Stillinger-Weber (force field) run on wurtzite gallium(III) nitride in P6_3mc, No. 186, [1-100] axis strained uniaxially by +1.2% finished: cell volume per atom = 11.5 Å³ per atom [observed: unstrained GaN (P63mc): volume = 11.52 Å³/atom (diffraction)]
PBE+D3(BJ) run on In2Ga2SSe3 in P3m1 finished: cell volume per atom = 26.0 Å³ per atom